Within revTPSS, a 2D slab of hexagonal graphite (carbon) (3-layer) (remark: doubtful) is found to have a work function of 4.2 eV. Experimentally, C (epitaxial graphene on buffer layer, P63/mmc) has a work function of 4.28 eV (monolayer, XPEEM photoemission threshold).

Within PBE, the Cd3S2Te (11-20) surface [P-3m1, no. 164] (8.0 Å thick) is found to have an ionization energy of 5.1 eV.

Within PBEsol, a neutral Fe-on-Sc antisite in LiNbO3-type ScFeO3 [R3c] (40-atom cell) is found to have a computed widest gap near the Fermi level of 1.001 eV and a computed gap between filled and empty levels of 1.001 eV.

the iron hemiboride (101) surface [I4/mcm, no. 140] (6.3 Å thick) was studied in LDA, where its mean distance to the nearest neighbour equals 2.039 Å, its distance between the film's outermost nuclei equals 5.113 Å and its shortest distance between two atoms equals 1.980 Å.